Computed values

NbSbO₄ in Pnna, #52 by r²SCAN => net magnetization 0.00 μ_B/atom
Na3Cu3As2 in R-3m by HSE06 => calculated minimum direct band gap 1.17 eV
thorium oxysulfide in P4/nmm, #129, temperature: 300, carriers: holes, doping: 19 by derived from HSE06 and from r2SCAN's bands with HSE06's correction to the gap (with spin-orbit coupling) => calculated Eg (with SOC) 1.89 eV; vs experiment: band gap 2.22 eV (single crystal, single-crystal optical absorption)
CsHg(CO₃)F in P6̄, #174 by r²SCAN => ρ 5.70 g/cm^3, ΔE vs. competing phases -48 meV per atom, E_coh per atom 4.20 eV per atom
rubidium hydrogen selenide in P2₁/m, #11 by r²SCAN => high-frequency dielectric constant ε∞ (r2SCAN) 2.93
PrPdCd₂Zn₂ in Amm2, #38 by a learned potential, Reuss's bound at 300 K, on a structure that the potential relaxed and DFT didn't => Reuss bulk modulus at 300 K from a machine-learning interatomic potential 80.7 GPa
LaY₂PdAg₂ in P4/mmm, #123 by PBEsol => net magnetization 0.00 μ_B/atom
potassium tetrafluoropalladate(II) in C2/m, #12 by r²SCAN => volume per atom 17.2 A^3/atom
germanium diarsenide in Pmc2₁, #26 by optB86b-vdW => calculated minimum direct band gap 0.99 eV; vs experiment: GeAs2 (Pbam): band gap 1.06 eV
YSeS in P4/nmm, #129, wavelength: 633, thickness: 10 by PBEsol, from the optical spectrum => ħω_p (Drude) 5.99 eV
Na₂TiO₃ in C2/m, #12 by HSE06 => volume per atom 11.2 A^3/atom
Zn₃Te₂I₂ in P4̄m2, #115 by HSE06 => calculated minimum direct band gap 2.73 eV
GaSn₇ in P4̄3m, #215 by r²SCAN => ρ 5.56 g/cm^3, ΔE vs. competing phases 28 meV per atom, E_coh per atom 3.18 eV per atom, electronic density of states at the Fermi level N(EF) 0.31 per eV per atom
PtAsS in P2₁3, #198 by r²SCAN => total solar absorptance of a smooth, flat surface 54 %, visible light transmittance of a film 200 nm thick 0.0 %
Cs₂PdC₂ in P3̄m1, #164 by r²SCAN => clamped-ion dielectric permittivity ε(∞) 4.81, wavenumber of the lowest optical phonon at the Γ point 27 1/cm, wavenumber of the highest vibrational mode at the Brillouin zone center with TO–LO splitting 1860 1/cm
NaMgBi in P4/nmm by r2SCAN+rVV10 => ρ 4.99 g/cm^3, ΔE vs. competing phases -96 meV per atom, E_coh per atom 2.35 eV per atom
Dy₃AgGeS₇ in P6₃, #173 by r2SCAN, of the electrons alone, at long wavelengths => refr. index 2.672, Δn 0.005
Sc₅Sn₃ in P6₃/mcm, #193 by r²SCAN => E_form -0.75 eV per atom
rhombohedral GeSe in R3m by r2SCAN+rVV10 => volume per atom 22.9 A^3/atom; vs experiment: GeSe (Pnma): volume 22.91 Å³/atom (diffraction)
SbOBr in C2/m by r2SCAN+D4 => ¹²¹Sb NQR frequency ν2 (±3/2 ↔ ±5/2) 128.5 MHz
Ta₂WCN₂ in Amm2, #38 by r²SCAN => volume per atom 11.3 A^3/atom
KAlSi in P4/nmm by r²SCAN => E_form -0.15 eV per atom
Na5InS2 in P4/nmm by r2SCAN+rVV10 => E_form -0.96 eV per atom
NaPd₃H₂ in Cmmm, #65 by r²SCAN => volume per atom 11.4 A^3/atom